Al3SbTe2 (space group I4/mmm) | SCAN | density of states within about 0.4 eV of the Fermi energy: 0.288 states/eV per atom
tetragonal MoReB2 (space group I-4m2), 1/1 superlattice | AM05 | density of states within about 0.4 eV of the Fermi energy: 0.458 states/eV per atom
triclinic LaBrClI (space group P-1), 2/2 superlattice | PBEsol (remark: doubtful) | conduction-band effective mass: 3.55 m0
CrN (space group Pnma) | r2SCAN | cell parameter a: 5.076 angstrom | cell length b: 2.701 angstrom | length of lattice vector c: 4.737 angstrom | ρ_calc: 6.750 g cm⁻³ | average nearest-neighbor distance: 1.963 angstrom | average distance from N to its 6 nearest neighbors: 2.022 angstrom; vs lab value: a = 5.757, b = 2.964, c = 4.134 Å (diffraction, on the paper's own axes); CrN (B1, Fm-3m): density 6.1 g/cm³ (X-ray density)
tetragonal RhCaO (space group P4_2/mmc) | PBEsol | formation energy per atom: -1.3 eV/atom
PbFCl-type BaFI | LDA (remark: doubtful) | hole eff. mass (directional harmonic avg.): 0.805 m0
hexagonal InZr6Hf (space group P-6m2) | LDA+SOC | density of states within about 0.4 eV of the Fermi energy: 1.070 states/eV per atom
monoclinic SnCdPb2Se2S2 (space group P2/m), 2/2 superlattice | SOGGA | formation energy per atom: -0.5 eV/atom
TiNbCo4 (space group F-43m), 1 + 1 superlattice | SevenNet-0 (machine-learned potential) | B0: 196 GPa
monoclinic WMo3Te2S2Se4 (space group Pm), 2/2 superlattice | MACE-MPA-0+D3(BJ) (machine-learned potential) | average volume per atom: 21 Å^3/atom
trigonal Cs6TeSe5 (space group P31m) | HSE06 | calculated bandgap energy: 1.9 eV
orthorhombic SiS2 (space group Ibam) | rev-vdW-DF2 (remark: doubtful: it relaxed to a cell whose proportions differ from the given one's by over 8%) | average volume per atom: 24 Å^3/atom; vs lab value: volume 24.96 Å³/atom (diffraction)